Calculated properties

Q: What does r2SCAN meta-GGA give for Tl₂(PF₆)Cl in R3̄m?
A: The atomic volume is 18.7 A^3/atom.

Task: estimate the r2SCAN meta-GGA result for Dy₂Au₂In in P4/mbm.
Answer: atomic volume 23.1 A^3/atom
As measured, Dy2Au2In (P4/mbm) has a volume of 22.99 Å³/atom (diffraction).

Task: estimate the r2SCAN meta-GGA result for TlIn5S8 in Cm.
Answer: atomic volume 24.1 A^3/atom

Q: What does r2SCAN+rVV10 give for KLiLa₂Br₈ in P2/m?
A: The atomic volume is 34.9 A^3/atom.

Task: estimate the r2SCAN meta-GGA result for NiPd₁₄Cu in Amm2.
Answer: atomic volume 14.6 A^3/atom

Task: estimate the r2SCAN+rVV10 result for C₅H₄MnN₂O₅ in P2₁.
Answer: atomic volume 10.1 A^3/atom
In the lab, it shows a volume of 10.62 Å³/atom (293 K, diffraction).

Task: estimate the r2SCAN meta-GGA result for La₂Zn₃Ge₄ in Cmce.
Answer: atomic volume 20.4 A^3/atom

Task: estimate the r2SCAN meta-GGA result for In5S7 in C2/m.
Answer: atomic volume 22.9 A^3/atom

Q: What does r2SCAN meta-GGA give for Eu₃Al₂P₄ in C2/c?
A: The atomic volume is 23.5 A^3/atom.

Task: estimate the r2SCAN meta-GGA result for Hf₂Co₂In in P4/mbm.
Answer: atomic volume 17.0 A^3/atom

Q: What does r2SCAN meta-GGA give for LaPt₂Si₂ in P2₁/c?
A: The atomic volume is 18.4 A^3/atom.

Task: estimate the r2SCAN meta-GGA result for VPt₉Al₂ in P4/mmm.
Answer: atomic volume 14.7 A^3/atom

Q: What does r2SCAN meta-GGA give for Fe₃Rh₂Ir₄ in C2/m?
A: The atomic volume is 13.5 A^3/atom.

Task: estimate the r2SCAN meta-GGA result for Ca3NiGa3 in C2/m.
Answer: atomic volume 23.0 A^3/atom

Task: estimate the r2SCAN meta-GGA result for Sc3Au in Pnma.
Answer: atomic volume 22.0 A^3/atom

Task: estimate the r2SCAN meta-GGA result for MgV₅Ru₆ in Immm.
Answer: atomic volume 13.5 A^3/atom